DFT results

hexagonal Ca4 O9 Ta2 (#176)
functional: r²SCAN
remark: without LO-TO splitting
top zone-centre optical mode: 822 cm⁻¹

In2N (P63mc), on the lattice of Sc2N
functional: HSE12
remark: without LO-TO splitting
top zone-centre optical mode: 358 cm⁻¹

trigonal Al2 Mn3 Sn1 (#164)
functional: MACE-MPA-0 (machine-learned potential)
remark: without LO-TO splitting
top zone-centre optical mode: 269 cm⁻¹

MgNbVO2F8 (Cm)
functional: HSE06+D3(BJ)
remark: without LO-TO splitting
top zone-centre optical mode: 1177 cm⁻¹

rhombohedral strontium hexafluorotitanate (#166)
functional: LDA+U
remark: without LO-TO splitting
top zone-centre optical mode: 633 cm⁻¹

PtSb2 (Pnnm)
functional: PBEsol
remark: without LO-TO splitting
top zone-centre optical mode: 205 cm⁻¹
measured: PtSb2 (Pa-3): highest zone-centre phonon 202 cm⁻¹ (single crystal, 295 K, far-infrared reflectivity)

monoclinic Cu2 Mg1 O4 Si1 (#12)
functional: PBEsol
remark: without LO-TO splitting
top zone-centre optical mode: 768 cm⁻¹

CaF2-type nickel disilicide, strained +6.75% in shear between [110] and [001]
functional: MACE-MPA-0 (machine-learned potential)
remark: without LO-TO splitting
top zone-centre optical mode: 294 cm⁻¹

rhombohedral ordered SnSe$_{0.75}$Te$_{0.25}$ (#166)
functional: GAM
remark: without LO-TO splitting
top zone-centre optical mode: 133 cm⁻¹

MgZn4Se3Te2 (R3m)
functional: PBEsol
remark: without LO-TO splitting
top zone-centre optical mode: 310 cm⁻¹

cubic ordered Mg$_{0.75}$Zn$_{0.25}$O (#221), ε$_{biax}$ = +1% in the (001) plane
functional: PBEsol
remark: without LO-TO splitting
top zone-centre optical mode: 526 cm⁻¹

orthorhombic B4 V1 Zr2 (#71)
functional: r²SCAN
remark: without LO-TO splitting
top zone-centre optical mode: 877 cm⁻¹

hexagonal ordered LiBeP$_{0.5}$As$_{0.5}$ (#187)
functional: PET-OMat-S (machine-learned potential)
remark: without LO-TO splitting
top zone-centre optical mode: 650 cm⁻¹

B19 MoRh, under uniaxial strain of -1.2% in the [010] direction
functional: HISS
remark: without LO-TO splitting
top zone-centre optical mode: 231 cm⁻¹

monoclinic Ba1 Br1 Cl1 H1 (#6), ε$_{biax}$ = -1% in the (001) plane
functional: PBEsol
remark: without LO-TO splitting
top zone-centre optical mode: 4127 cm⁻¹

trigonal Ge8 Pb1 Si3 (#156)
functional: MACE-MPA-0 (machine-learned potential)
remark: without LO-TO splitting
top zone-centre optical mode: 349 cm⁻¹

tetragonal Cu1 Nb2 Sb3 (#115)
functional: vdW-DF2
remark: without LO-TO splitting
top zone-centre optical mode: 190 cm⁻¹

tetragonal As2 Au2 Sr1 (#139)
functional: PBEsol
remark: without LO-TO splitting
top zone-centre optical mode: 188 cm⁻¹

monoclinic C1 N1 V2 Zr2 (#10)
functional: r²SCAN+D3(BJ)
remark: without LO-TO splitting
top zone-centre optical mode: 677 cm⁻¹

orthorhombic Mo1 Nb6 Rh1 (#65)
functional: PET-MAD-S 1.6 (machine-learned potential)
remark: without LO-TO splitting
top zone-centre optical mode: 213 cm⁻¹

tetragonal ordered In$_{0.5}$Al$_{0.5}$Sb$_{0.75}$As$_{0.25}$ (#115)
functional: SevenNet-l3i5 (machine-learned potential)
remark: without LO-TO splitting
top zone-centre optical mode: 287 cm⁻¹

hexagonal Al3 Ti4 (#191), strained +4.5% in shear between [1$\bar{1}$00] and [0001]
functional: EAM (force field)
remark: doubtful: it relaxed to a cell whose proportions differ from the given one's by over 8%; without LO-TO splitting
top zone-centre optical mode: 409 cm⁻¹

rhombohedral ordered Ba$_{0.5}$Sr$_{0.5}$SO$_4$ (#148), pressure: 15 GPa
functional: PBEsol
remark: without LO-TO splitting
top zone-centre optical mode: 1172 cm⁻¹

tetragonal Co1 In5 La1 (#123)
functional: LDA
remark: without LO-TO splitting
top zone-centre optical mode: 197 cm⁻¹